{"formula": "ordered Mg0.25Zn0.75O", "sg": "#8", "xc": "HSE06@PBE", "calculated Eg^dir [eV]": 3.115, "measured": "Mg0.25Zn0.75O (alloy, wurtzite, P63mc): band gap 3.8 eV (film, 300 K, optical absorption)"}
{"formula": "GeSi2O6", "sg": "#5", "case": "uniaxial [001] strain of -0.75%", "xc": "PBEsol", "calculated Eg^dir [eV]": 4.725}
{"formula": "HgGaS2Cl", "sg": "#10", "case": "same cell size and shape as CdGaS2Cl", "xc": "PBE0@PBE", "calculated Eg^dir [eV]": 1.798}
{"formula": "B1 ScN", "xc": "r²SCAN", "calculated Eg^dir [eV]": 1.303, "measured": "smallest direct gap 2.1 eV (rock-salt)"}
{"formula": "MgCdZn2O4", "sg": "#38", "case": "-1.2% (001) biaxial strain", "xc": "MS2", "calculated Eg^dir [eV]": 0.751}
{"formula": "CsLiTa2O6", "sg": "#38", "xc": "PBE0@PBE", "calculated Eg^dir [eV]": 5.664}
{"formula": "Pb2ZrTiO6", "sg": "Pmm2", "case": "+1% biaxial strain in the (010) plane", "xc": "LDA", "calculated Eg^dir [eV]": 2.188}
{"formula": "2H-AlP", "case": "+1.12% [11-20]/[0001] shear strain", "xc": "HSE06", "calculated Eg^dir [eV]": 3.267, "measured": "unstrained AlP (zincblende, F-43m): smallest direct gap 3.62 eV (300 K, excitonic gap, photoluminescence)"}